DFT results

Experimentally, undoped Mg2PN3 (Cmc21) has a band gap of 5.3 eV (powder, N K-edge X-ray emission and absorption spectroscopy). At the DFT-r2SCAN level, Co incorporated on the P sublattice (CoP) in wurtzite-derived Mg2PN3 (Co doping level: 8.33%) (remark: doubtful) shows a calculated widest gap near the Fermi level of 2.514 eV.

At the SevenNet-l3i5 (machine-learned potential) level, Ni4Pt4Cu (I4/mmm) shows a shear modulus (Hill average) of 52.43 GPa, a Young's modulus (Hill average) of 144.5 GPa, an elastic constant C11 of 277.2 GPa, an elastic constant C12 of 131.2 GPa, an elastic constant C13 of 179.4 GPa and an elastic constant C33 of 239.1 GPa.

At the DFT-HSE06 level, F incorporated on the N sublattice (FN) in cubic InN (#216) (1 of 16 replaced) shows a calculated gap between filled and empty levels of 0.000 eV.

According to MS-PBEl, the (1 0 0) face of tetragonal CaCu2Al2 (#129) (8.3 Å thick) has a calculated band gap of 0.00 eV.

According to rVV10, a freestanding sheet of orthorhombic MoO2Cl2 (#26) (2-layer slab) has a cleavage energy of 0.12 J/m2.

According to DFT-PBEsol, a (101) surface slab of Ag6Al (parent-cubic {771} orientation, thickness of about 9 Å, with replacement of the outermost silver by copper) has a mean distance to the nearest neighbour of 2.669 Å, a height between the outermost atoms of 7.404 Å and a distance from a replaced site to the nearest atom of the rest of the film of 2.433 Å.

According to vdW-DF2, Te substituting for Sb (site 4 of 6) in In5GaSb6 (Cm) (1 in 18) (remark: doubtful: it includes the strain energy of another functional's geometry) has a substitution energy of -0.53 eV.

At the TM level, monoclinic La2AlSi (#11) (remark: doubtful: it includes the strain energy of another functional's geometry) shows a formation energy of -0.62 eV/atom.